First-principles data

formula & symmetry & case & experimental value & method & remark & atomic volume [Å³/atom] \\
\hline
Bi$_2$CdK$_2$Rb$_2$ & #166 & (10$\bar{1}$0) biaxial strain, ε = +1% & - & DFT-PBEsol & - & 48.5 \\
Al$_3$FeZr$_2$ & #166 & parallel spin alignment & - & DFT (LDA) & doubtful & 15.9 \\
CuIn8 & I4/mmm & at 2 GPa & - & DFT (r2SCAN) & - & 23.3 \\
VNiLa$_2$O$_6$ & #148 & - & - & DFT-PBEsol & - & 11.5 \\
CdLi$_2$SiSe$_2$Te$_2$ & #42 & - & - & SG4 & - & 26.3 \\
Mg$_4$SSe$_2$Te & #121 & - & - & hybrid DFT (HSE06) & - & 26.9 \\
AlInBaO$_4$ & #107 & - & - & DFT-PBEsol & - & 12.9 \\
Hg$_2$Cd$_2$MgTe$_5$ & #8 & - & - & DFT-PBEsol & - & 34.2 \\
Mg$_2$CdSSe$_2$ & #44 & - & - & MACE-MPA-0 (machine-learned potential) & - & 26.8 \\
Sc$_5$CN$_4$ & #87 & - & - & PET-OMAD-S (machine-learned potential) & - & 11.4 \\
Mg$_5$CaAs$_4$ & #164 & - & - & DFT (LDA) & - & 21.3 \\
Pb$_3$Sn$_3$C$_4$Ge$_2$ & #156 & external pressure of 1 GPa & - & CHGNet 0.3.0 (machine-learned potential) & - & 21.0 \\
C$_6$H$_7$N$_3$OS & #14 & external pressure of 4 GPa & C6H7N3OS (P21/c) at ambient pressure: volume 9.96 Å³/atom (294 K, diffraction) & PET-OMAD-S+D3(BJ) (machine-learned potential) & doubtful: it relaxed to a cell whose proportions differ from the given one's by over 8% & 8.3 \\
SrNbNO2 & P4mm & - & - & DFT (r2SCAN) & - & 14.0 \\
SnGe$_4$Se$_3$Te$_2$ & #107 & (110) biaxial strain, ε = +2% & - & DFT (r2SCAN) & - & 26.9 \\
Ga2Al2AsSb3 & Fmm2 & Aem2 order & - & PET-OMAD-S (machine-learned potential) & - & 27.2 \\
SnMgCSe & #38 & - & - & MACE-MPA-0 (machine-learned potential) & - & 20.9 \\
Ga$_4$SeS$_3$ & #12 & C2/m atomic arrangement with 50% mixed pairs & - & r2SCAN+D3(BJ) & - & 22.3 \\
Ru$_2$SrO$_6$ & #162 & - & - & MACE-MPA-0 (machine-learned potential) & - & 14.6 \\
Pb3MgHg2Te6 & Cmmm & - & - & MACE-MPA-0 (machine-learned potential) & - & 32.3 \\
Fe$_5$Si$_2$Ge & #139 & - & - & DFT-PBEsol & - & 10.7 \\
MnMg$_3$O$_4$ & #65 & - & - & DFT (r2SCAN) & not the ground state & 9.7 \\
monoclinic BiBaO$_3$ & #12 & +3% uniaxial strain parallel to [001] & unstrained BiBaO3 (C2/m): volume 16.51 Å³/atom (diffraction) & DFT (r2SCAN) & - & 16.8 \\
Rh3Al4 & R-3m & - & - & SevenNet-l3i5 (machine-learned potential) & - & 15.0 \\
Al8Pb & I4/mmm & - & - & DFT (r2SCAN) & - & 17.9 \\
Ca3Cu2O4Cl2 & I4/mmm & - & - & DFT (r2SCAN) & - & 14.4 \\
YUO4 & I41/amd & - & - & DFT-PBEsol & - & 12.4 \\
Ga$_2$B$_2$N$_3$As & #156 & external pressure of 2 GPa & - & rev-vdW-DF2 & - & 12.0 \\
K4TlInCl6 & C2/m & - & - & PET-OMAD-S (machine-learned potential) & - & 30.7 \\
Ga$_2$AlTi$_6$N$_3$ & #12 & C2/m atomic arrangement with 67% mixed pairs & - & PET-OMat-S (machine-learned potential) & - & 13.3 \\
CsCl-type LaIn & Pm-3m & - & - & r2SCAN+SOC & - & 30.9 \\
Pd$_4$RuFe$_3$Sc$_8$ & #139 & - & - & PET-MAD-S 1.6 (machine-learned potential) & - & 16.4 \\